With HSE06@PBE, we obtain for monoclinic ordered Ge0.5Si2.5N4 (Pm, no. 6) (uniaxial strain ∥ [010]: +1%) a calculated band gap of 5.4 eV.
Calculations on tetragonal ordered W0.75Mo0.25O3 (P4, no. 75) with GGA-PBEsol (remark: doubtful) yield a conduction-band effective mass of 0.24 m_e.
Calculations on beta-GaN with DFT-LDA yield a calculated band gap of 1.9 eV. In experiments on it, the band gap is 3.3 eV (zincblende, 0 K, direct).
With DFT-LDA, we obtain for KCo2In9 (P6/mmm) an atomic volume of 22 Å³/atom. Measurements on it find a volume of 23.63 Å³/atom (293 K, diffraction).
Calculations on tetragonal ordered Zr0.5Ti0.5N (P4/mmm, no. 123) with GGA-PBE yield a bulk modulus B0 of 258 GPa.
Calculations on orthorhombic CaTiO3 (Pnma) (+1% uniaxial strain along [001]) with rigid-ion Morse (force field) yield an energy relative to the unstrained structure of 0.877 meV/atom and a uniaxial stress σ (positive in tension) of 2.523 GPa.
With GGA-PBE, we obtain for PbCaSn2O6 (P4/mmm) (at 4 GPa) a relative volume change of -2.538 %.
Calculations on WO3 (Pm-3m) with WC yield a lowest zone-centre optic mode frequency (negative when imaginary) of -244.6 cm^-1.